Calculated properties

trigonal W₂RuCo₂Si₄ (P3m1) / HSE06 / computed smallest valence-to-conduction band gap at the same k-point: 1.196 eV
rhombohedral K₂NaYCl₆ (R-3), -1.5% biaxial strain in the (0001) plane / HSE06 / computed smallest valence-to-conduction band gap at the same k-point: 6.822 eV / median of the energy distribution of optical transitions: 11.21 eV / strain energy: 1.694 meV atom⁻¹ / average in-plane stress (σ_xx + σ_yy)/2 (tensile > 0): -0.540 GPa
tetragonal LaAsS₄ (I4₁/a) / HSE06 / computed smallest valence-to-conduction band gap at the same k-point: 1.577 eV
monoclinic CdC₂N₂S₂ (C2/c) / B3LYP / computed smallest valence-to-conduction band gap at the same k-point: 3.994 eV
tetragonal BaCu₂O₂ (I4₁/amd), +2% uniaxial strain along [001] / r2SCAN / computed smallest valence-to-conduction band gap at the same k-point: 1.838 eV
monoclinic Sr₂V₂O₇ (C2/m) / sX-LDA / computed smallest valence-to-conduction band gap at the same k-point: 5.088 eV [measured: Sr2V2O7 (P-1): band gap 2.97 eV (powder, UV-visible absorption edge)]
monoclinic LaYbH₂O₄ (Pm), -2.4% biaxial strain in the (100) plane, other dimensions held / RS-DDH (remark: 4f levels left out) / computed smallest valence-to-conduction band gap at the same k-point: 6.382 eV / median of the energy distribution of optical transitions: 12.66 eV
AgIn3Sb2Te2 (P-4m2) / B3LYP / computed smallest valence-to-conduction band gap at the same k-point: 0.762 eV
trigonal In₂Al₄As₃P₃ (P3m1), -0.75% biaxial strain in the (0001) plane / LDA / computed smallest valence-to-conduction band gap at the same k-point: 0.879 eV
orthorhombic ScInSi₂O₇ (Imma), -3% biaxial strain in the (001) plane, other dimensions held / HSE06 / computed smallest valence-to-conduction band gap at the same k-point: 5.570 eV
monoclinic Mg₂Pb₅S₅Se₂ (Cm) / DD-r²SCANH / computed smallest valence-to-conduction band gap at the same k-point: 1.423 eV
wolframite InTaO₄, -1% biaxial strain in the (001) plane / LDA / computed smallest valence-to-conduction band gap at the same k-point: 3.704 eV
tetragonal Ca₂GaNbO₆ (I4/m) / HSE06 / computed smallest valence-to-conduction band gap at the same k-point: 5.350 eV
orthorhombic Cs₂GeClBr₃ (Immm), -3% biaxial strain in the (001) plane, other dimensions held / HSE06 / computed smallest valence-to-conduction band gap at the same k-point: 1.644 eV / hole conductivity effective mass (directional harmonic mean): 0.157 m₀ / strain energy: 11.22 meV atom⁻¹ / average in-plane stress (σ_xx + σ_yy)/2 (tensile > 0): -1.677 GPa
monoclinic Cu₃AgZn₂Si₂Te₈ (C2) / M08-SO / computed smallest valence-to-conduction band gap at the same k-point: 2.986 eV
trigonal InSbSSe₂ (P3m1) / HSE06 / computed smallest valence-to-conduction band gap at the same k-point: 0.908 eV
CuZnHgBSe4 (I-4) / r2SCAN / computed smallest valence-to-conduction band gap at the same k-point: 0.516 eV
triclinic C₆H₆N₄O₂ (P-1), +1.5% biaxial strain in the (001) plane / HISS / computed smallest valence-to-conduction band gap at the same k-point: 4.775 eV
monoclinic PdNb₂O₆ (C2/m), on the lattice of CuNb2O6 / LDA (remark: doubtful: the gap is so narrow that the bands may be crossed or inverted) / computed smallest valence-to-conduction band gap at the same k-point: 0.236 eV
cubic Sr₄Ga₆O₁₂S (I-43m), +1.5% biaxial strain in the (001) plane / HSE06 / computed smallest valence-to-conduction band gap at the same k-point: 3.717 eV
orthorhombic LaYbSe₂S (Cmc2₁), +0.75% uniaxial strain along [010] / PBEsol (remark: 4f levels left out) / computed smallest valence-to-conduction band gap at the same k-point: 0.889 eV
Sr4AsBr5 (C2/m) / DD-r²SCANH / computed smallest valence-to-conduction band gap at the same k-point: 3.670 eV
rhombohedral Ga₄B₃As₇ (R3m), +2% biaxial strain in the (0001) plane, other dimensions held / LDA / computed smallest valence-to-conduction band gap at the same k-point: 0.166 eV
Y2O2Te (I4/mmm) / vdW-DF-cx / computed smallest valence-to-conduction band gap at the same k-point: 2.284 eV